DFT results

| formula | space group | case | lab value | functional | remark | mean atomic volume [Å^3/atom] |
|---|---|---|---|---|---|---|
| tetragonal ordered Sc0.75Al0.25N | I4/mmm | - | - | LDA | - | 10.3 |
| hexagonal ZnAl2GeO6 | P-6m2 | - | - | rev-vdW-DF2 | - | 10.6 |
| tetragonal ordered Hg0.25Zn0.75S | P-4m2 | +2.4% biaxial strain in the (001) plane | - | PBEsol | - | 20.9 |
| fcc Ca | Fm-3m | - | volume 43.93 Å³/atom (298 K, diffraction) | vdW-DF-cx | - | 40.7 |
| tetragonal Ga2AlP3 | I-4m2 | +1% uniaxial strain along [100] | - | PBEsol | - | 20.3 |
| SnSi2 | C2/m | +1% uniaxial strain along [001] | - | GFN1-xTB (tight binding) | - | 23.7 |
| WZ GaAs | - | - | GaAs (F-43m): volume 22.59 Å³/atom (diffraction) | PBE+D4 | - | 22.7 |
| hexagonal K2Te | P6_3/mmc | - | K2Te (Fm-3m): volume 45.15 Å³/atom (diffraction) | PBEsol | - | 36.4 |
| NbMoN2 | P63/mmc | - | - | MACE-MPA-0 (machine-learned potential) | - | 10.4 |
| hexagonal InAlO3 | P6_3/mmc | at 4.5 GPa | - | r²SCAN | - | 10.7 |
| triclinic TaNbO5 | P1 | P1 order with 33% unlike pairs | - | PBE | doubtful: the cells may differ in a second way, such as a distortion that only some of them made, so their differences needn't come from the stated change | 14.2 |
| CdZn3SSe3 | R3m | - | - | r²SCAN | - | 23.3 |
| cubic Sr2ZrTiO6 | Fm-3m | - | - | PBEsol | - | 12.9 |
| GaSb3SeTe5 | Imm2 | +2% uniaxial strain along [010] | - | CHGNet 0.3.0 (machine-learned potential) | - | 31.0 |
| rhombohedral Sb | R-3m | - | volume 30.14 Å³/atom (diffraction) | SevenNet-l3i5 (machine-learned potential) | - | 32.1 |
| cubic TaMnIrAl | F-43m | - | - | RPBE | - | 14.5 |